{"formula": "PtRhNiAl3", "sg": "#99", "xc": "HSE06", "density of states within about 0.2 eV of the Fermi level [states/eV per atom]": 0.236, "shear modulus (Hill average) [GPa]": 82.42, "Young's modulus (Hill average) [GPa]": 216.8, "elastic constant C11 [GPa]": 283.1, "elastic constant C12 [GPa]": 140.2, "elastic constant C13 [GPa]": 164.5}
{"formula": "AgSbO2", "sg": "#166", "xc": "AM05", "density of states within about 0.2 eV of the Fermi level [states/eV per atom]": 1.046, "mean Fermi velocity [10⁵ m/s]": 2.695}
{"formula": "MoRh8", "sg": "#139", "case": "-3% (001) biaxial strain, out-of-plane dimension fixed", "xc": "MS-B86bl", "density of states within about 0.2 eV of the Fermi level [states/eV per atom]": 0.885}
{"formula": "RuIrO4", "sg": "#65", "case": "+2% axial strain in the [010] direction", "xc": "rSCAN", "density of states within about 0.2 eV of the Fermi level [states/eV per atom]": 0.458, "energy relative to the unstrained cell [meV/atom]": 5.331, "uniaxial stress, positive in tension [GPa]": 8.432}
{"formula": "IrAl8", "sg": "#139", "case": "pressurized to 5 GPa", "xc": "LDA", "density of states within about 0.2 eV of the Fermi level [states/eV per atom]": 0.428}
{"formula": "tetragonal Rh2CoSb", "xc": "PBEsol+SOC", "density of states within about 0.2 eV of the Fermi level [states/eV per atom]": 0.574, "largest spin moment on one atom [μB]": 1.571, "largest orbital moment on one atom, in size [μB]": 0.135, "measured": "ordered moment 1.95 μB (single crystal, for Co, 25 K, XMCD sum rules)"}
{"formula": "CoCuAs", "sg": "#216", "xc": "WC", "density of states within about 0.2 eV of the Fermi level [states/eV per atom]": 0.885, "mean Fermi velocity [10⁵ m/s]": 4.246}
{"formula": "CrIr3Ru2", "sg": "#38", "case": "-1.5% axial strain in the [010] direction", "xc": "LDA", "density of states within about 0.2 eV of the Fermi level [states/eV per atom]": 0.762}
{"formula": "Ta4Nb3", "sg": "P6/mmm", "xc": "vdW-DF-cx", "density of states within about 0.2 eV of the Fermi level [states/eV per atom]": 1.027}
{"formula": "Co3N", "sg": "#182", "case": "+0.8% equibiaxial strain in (10-10)", "xc": "r2SCAN", "density of states within about 0.2 eV of the Fermi level [states/eV per atom]": 0.947, "spin polarisation near the Fermi level [%]": -71.54, "largest spin moment on one atom [μB]": 1.332}
{"formula": "NbNi5", "sg": "#216", "case": "pressurized to 6 GPa", "xc": "TM", "density of states within about 0.2 eV of the Fermi level [states/eV per atom]": 0.716}
{"formula": "Pd4Cu3Ge", "sg": "I4/mmm", "xc": "r2SCAN", "density of states within about 0.2 eV of the Fermi level [states/eV per atom]": 0.307}
{"formula": "SeTe", "sg": "#12", "case": "+2% equibiaxial strain in (001)", "xc": "r2SCAN+D3(BJ)", "density of states within about 0.2 eV of the Fermi level [states/eV per atom]": 0.303, "mean Fermi velocity [10⁵ m/s]": 7.778, "energy relative to the unstrained cell [meV/atom]": 4.232, "mean in-plane stress, positive in tension [GPa]": 1.055}
{"formula": "Zr3AlN", "sg": "#63", "case": "ε = +3% along [001], all other strain components zero", "xc": "r2SCAN+D3(BJ)", "density of states within about 0.2 eV of the Fermi level [states/eV per atom]": 0.508, "energy relative to the unstrained cell [meV/atom]": 12.24, "uniaxial stress, positive in tension [GPa]": 7.348}
{"formula": "AlGa", "sg": "Amm2", "xc": "PBEsol", "density of states within about 0.2 eV of the Fermi level [states/eV per atom]": 0.368}
{"formula": "YCoGa5", "sg": "#123", "case": "+0.75% equibiaxial strain in (001)", "xc": "r2SCAN", "density of states within about 0.2 eV of the Fermi level [states/eV per atom]": 0.255, "energy relative to the unstrained cell [meV/atom]": 0.948, "mean in-plane stress, positive in tension [GPa]": 1.399}